Calculated properties

We ran HSE12 on the orthorhombic ordered Sr$_{0.5}$Ca$_{0.5}$Ga(110) surface (Amm2) (9.1 Å thick layer) and found that its calculated band-gap energy is 0.00 eV. We ran MS1 on the (100) surface of MgSnN2 (Pna21) (14.8 Å film) and found that its calculated band-gap energy is 0.50 eV. Experimentally, bulk MgSnN2 (alloy, Fm-3m) has a band gap of 2.3 eV. When the cubic Ag1 Au1 Ca1 In1(110) surface (F$\bar{4}$3m) (4.9 Å thick layer) is calculated with r2SCAN+rVV10, the calculated band-gap energy is 0.00 eV. When rhombohedral Hg1 Pb2 Sr4 (R$\bar{3}$m) is calculated with HSE06, the calculated band-gap energy is 0.33 eV. We ran HSE12 on the (100) surface of Ti5Cu (Cmmm) (8.0 Å film) and found that its calculated band-gap energy is 0.00 eV. We ran LDA on the tetragonal Al3 Co2 Ru1(110) surface (P4/mmm) (8.2 Å thick layer) and found that its calculated band-gap energy is 0.00 eV. When a slab model of the (100) surface of Co1 Rh2 W1 (film thickness ca. 8 Å, {0001} surface in the underlying hexagonal setting, Ir substitution at the outermost Co positions) is calculated with HISS, the calculated band-gap energy is 0.00 eV. When cubic Cu2 P1 (Fm$\bar{3}$m) is calculated with PBEsol, the calculated band-gap energy is 0.00 eV. When monoclinic Mo5 Nb1 (C2/m) is calculated with WC, the calculated band-gap energy is 0.00 eV. We ran HSE06 on the monoclinic Au1 Hf2 Pt1(001) surface (P2$_{1}$/m) (12.6 Å thick layer) and found that its calculated band-gap energy is 0.00 eV. When monoclinic Br4 Hg1 Pb1 Tl2 (C2/m) is calculated with DD-r2SCANH, the calculated band-gap energy is 2.96 eV. We ran HSE06+D3(BJ) on a sheet of OsOF3 (Cmcm) (1 layer) and found that its calculated band-gap energy is 0.00 eV. We ran HSE06 on trigonal Cd1 Hg5 Se6 (P31m) and found that its calculated band-gap energy is 0.20 eV. We ran HSE06 on orthorhombic ordered Mg$_{0.5}$Zn$_{0.5}$Se$_{0.125}$Te$_{0.875}$ (Pmm2) and found that its calculated band-gap energy is 2.22 eV. We ran LDA on monoclinic Ag1 Au1 O2 (P2$_{1}$/m) and found that its calculated band-gap energy is 0.00 eV. We ran PBEsol+D3(BJ) on a two-dimensional crystal of tetragonal Bi2 Cu2 O2 S1 Se1 (P4mm) (3 layers thick) and found that its calculated band-gap energy is 0.00 eV. As measured, bulk BiCuOS0.5Se0.5 (alloy, P4/nmm) has a band gap of 0.89 eV (infrared diffuse reflectance). When the monoclinic Al1 Au1 S2(110) surface (P2/c) (6.3 Å thick layer) is calculated with HSE06, the calculated band-gap energy is 3.52 eV. When a slab model of the (100) surface of Al1 In1 O3 (roughly 10 angstroms thick, using the ordered phase's crystallographic axes, outermost oxygen atoms replaced by sulfur) is calculated with HSE06, the calculated band-gap energy is 2.79 eV. We ran HISS on the monoclinic Ge3 La1 Pt1(100) surface (P2/m) (4.2 Å thick layer) and found that its calculated band-gap energy is 0.00 eV. When Be2Ru (P63/mmc) is calculated with HSE03, the calculated band-gap energy is 0.00 eV. In experiments on Be2Ru (phase not stated), the band gap is 0 eV (a metal, no gap). We ran HSE06 on tetragonal As1 P1 Si2 Ta1 V1 (P4mm) and found that its calculated band-gap energy is 0.00 eV. We ran r²SCAN on the (100) surface of LaPt (Cmcm) (5.9 Å film) and found that its calculated band-gap energy is 0.00 eV. In experiments on bulk LaPt (Cmcm), the band gap is 0 eV (a metal, no gap). We ran HSE06 on GaNbO4 (Pnc2) and found that its calculated band-gap energy is 4.80 eV. When the hexagonal As2 O6 Sr1(10$\bar{1}$1) surface (P6$_{3}$/mcm) (5.9 Å thick layer) is calculated with HSE03, the calculated band-gap energy is 4.79 eV. When monoclinic Cu4 Mg1 Ni2 Sc5 (Cm) is calculated with HSEsol, the calculated band-gap energy is 0.00 eV. We ran optB88-vdW on orthorhombic Ag3 Cu1 Te4 Ti1 (I222) and found that its calculated band-gap energy is 1.06 eV. When a (10-11) film of MgSnP (about 8 Å thick (on the ordered crystal's own axes)) is calculated with SCAN+rVV10, the calculated band-gap energy is 0.00 eV. We ran HISS+SOC on a slab model of the (100) surface of Ag1 Au1 Sc1 (approx. thickness 9 Å, Cu instead of the outermost Ag) and found that its calculated band-gap energy is 0.00 eV. When orthorhombic Al5 Ir6 Zr1 (Cmmm) is calculated with LDA, the calculated band-gap energy is 0.00 eV. When the monoclinic Au1 O1 P2 Y2(110) surface (C2/m) (3.8 Å thick layer) is calculated with r²SCAN, the calculated band-gap energy is 1.09 eV. We ran r²SCAN on monoclinic Mg3 S2 Se1 (Cm) and found that its calculated band-gap energy is 3.66 eV. We ran r²SCAN on the rhombohedral ordered Mg$_{0.25}$Cd$_{0.5}$Hg$_{0.25}$Te(11$\bar{2}$0) surface (R3m) (4.6 Å thick layer) and found that its calculated band-gap energy is 2.30 eV.